Simulation summary

According to r²SCAN, Sn2Si3Ge5C10 in C2 has a volume of 12 Å³/atom. At the PBEsol+D3 level, rhombohedral MgZnO₂ (11-20) in R3m (d_slab = 4.9 Å) shows an electron affinity of 3.3 eV. At the GGA-PBEsol level, orthorhombic WMn (010) in Cmmm (d_slab = 12.8 Å) shows a magnetic moment of 0.6 μB/atom. According to GGA-PBE, zinc-blende BN (110) (d_slab = 6.4 Å) has a computed smallest direct gap of 2.562 eV. In experiments on BN (hexagonal (h-BN), P63/mmc), the smallest direct gap is 6.45 eV (film, doped, 300 K, photocurrent excitation spectroscopy). At the GGA-PBE level, Li substituting for Hg (site 1 of 2) in Mg3Hg2ZnS6 in P3m1 (1 in 6) (remark: doubtful) shows a computed widest gap near the Fermi level of 1.084 eV. At the PET-OMAD-S (machine-learned potential) level, orthorhombic WTeMoO₉ in Amm2 shows a highest zone-centre vibration of the computed cell of 954.8 cm⁻¹. According to vdW-DF-cx, orthorhombic Al₅P₃As₂ in Imm2 (remark: doubtful: it includes the strain energy of another functional's geometry) has a formation energy of -0.5 eV/atom. At the PET-MAD-S 1.6 (machine-learned potential) level, neutral antisite Ge on the Si sublattice in rhombohedral Ir₄SiGe₃ in R3 (32-atom supercell, elemental reference states) shows a formation energy of 0.8 eV. At the MS2 level, Se substituting for S in hexagonal Hf₂S in P6₃/mmc (1 of 8 replaced) (remark: doubtful: it includes the strain energy of another functional's geometry) shows a substitution energy of 0.8 eV. At the MACE-MPA-0 (machine-learned potential) level, rhombohedral Pb₃CdTe₄ in R-3m shows a bulk modulus of 40 GPa. According to GGA-PBE, a sheet of NbWS4 in Pmma (2 layers) has a work function of 5.9 eV. At the GGA-PBEsol level, neutral antisite Ge on the Si sublattice (next to 2 Ge and 2 Si) in orthorhombic Ge₃Si₅ in Pmm2 (biaxially strained by +1.5% in the (001) plane, cell of 32 atoms) (remark: doubtful) shows a computed widest gap near the Fermi level of 0.214 eV and a computed gap between filled and empty levels of 0.214 eV. According to GGA-PBE, a neutral N monovacancy (next to 1 Al and 3 Ga) in trigonal GaAlN₂ in P3m1 (32-atom supercell, elemental reference states) has a formation energy of 3.6 eV. According to GGA-PBEsol, the (11-20) surface of In5As3Sb2 in R3m (6.6 Å film) has an electron affinity of 4.5 eV. At the GGA-PBE level, Cu3Au-type VPt₃ (111) (d_slab = 13.6 Å) shows a magnetic moment of 0.3 μB/atom. At the GGA-PBEsol level, neutral Cu at an interstitial site in tetragonal K₂NiO₂ in I4/mmm (biaxially strained by -1% in the (001) plane, cell of 25 atoms) shows a net spin moment of the cell of 8.999 μB and a largest spin moment on one atom of 1.193 μB. At the PW91 level, wakefieldite (YVO₄) shows a formation energy of -3.1 eV/atom. According to GGA-PBEsol, the (110) surface of Li2SiO3 in Cmc21 (4.7 Å film) has an ionization potential of 5.7 eV. According to r²SCAN, tetragonal LaNi₂Ge₂ in I4/mmm (remark: doubtful: it includes the strain energy of another functional's geometry) has a formation energy of -0.7 eV/atom. At the PBEsol+D3(BJ) level, Cl substituting for Se (site 2 of 6) in monoclinic MgCd₄ZnSe₆ in Pm (1 of 12 replaced) (remark: doubtful: it includes the strain energy of another functional's geometry) shows a substitution energy of 0.5 eV. At the HSE06@PBE level, monoclinic SnSiO₄ in P2₁ shows a computed widest gap near the Fermi level of 4.502 eV and a computed gap between filled and empty levels of 4.502 eV. According to SevenNet-l3i5 (machine-learned potential), AgPb in Pm-3m has an energy of mixing from Pb and Ag in the Im-3m structure of 67.46 meV/atom. At the RPBE level, rhombohedral PbSiGe₂ in R3m (remark: doubtful: it includes the strain energy of another functional's geometry) shows a formation energy of 0.2 eV/atom. According to GGA-PBEsol, Pd substituting for Cu (site 1 of 2) in tetragonal Cu₃SbSe₄ in I-42m (1 of 12 replaced) has a substitution energy of 0.3 eV. According to PET-MAD-S 1.6 (machine-learned potential), β-BaZn₂As₂ (101) (d_slab = 7.8 Å) has a surface energy of 0.6 J/m2. According to GGA-PBEsol, rhombohedral CdHgTe₂ (11-20) in R3m (d_slab = 4.6 Å) has an ionization potential of 5.2 eV. At the DFT-LDA level, orthorhombic HfV₃O₈ in Pmmm shows a magnetic moment of 0.2 μB/atom. At the GGA-PBE level, orthorhombic CdZn₂Se₃ (010) in Imm2 (d_slab = 6.2 Å) shows a mean distance to the nearest neighbour of 2.475 Å, a distance between the film's outermost nuclei of 4.660 Å and a shortest distance between two atoms of 2.430 Å. According to MACE-MPA-0 (machine-learned potential), NaInSi₂O₆ pyroxene has a volume of 12 Å³/atom. Measurements on it find a volume of 11.59 Å³/atom (diffraction). At the GGA-PBEsol level, the (010) surface of Cd2SnO4 in Pbam (14.9 Å film) shows an ionization potential of 5.9 eV. At the GGA-PBE level, a neutral O interstitial in Mo2GaC MAX phase in P63/mmc (32-atom cell, from the pure elements) (remark: doubtful: it includes the strain energy of another functional's geometry) shows a formation energy of -0.1 eV. At the MACE-MPA-0+D3(BJ) (machine-learned potential) level, rutile GeO₂ in P4₂/mnm shows a formation energy of -1.9 eV/atom. When it is measured, the formation enthalpy is -580.1 kJ/mol, or -2.004 eV/atom (298.15 K).